With PBEsol, we obtain for Nb$_{6}$Fe$_{7}$ in R$\bar{3}$m, #166 (P = 2 GPa) an a-axis length of 4.788 Å, a lattice parameter c of 26.24 Å, a volumetric mass density of 9.069 g/cm3, a nearest-neighbor distance averaged over all atoms of 2.521 Å, a minimum distance from Nb to its nearest neighbors of 2.594 Å and a longest center-to-vertex distance in the Nb coordination polyhedron of 3.060 Å. Calculations on C$_{24}$H$_{16}$S$_{2}$ in P2$_{1}$/c, #14 (P = 0.5 GPa) with HSE06+D3 yield an a-axis length of 6.006 Å, a b of 7.395 Å, a lattice parameter c of 18.49 Å, a volumetric mass density of 1.530 g/cm3, a nearest-neighbor distance averaged over all atoms of 1.201 Å and a minimum distance from C to its nearest neighbors of 1.083 Å. Experiment gives C24H16S2 (P21/c) a = 6.148, b = 7.535 Å (single crystal, 293 K, single-crystal X-ray diffraction, on the paper's own axes).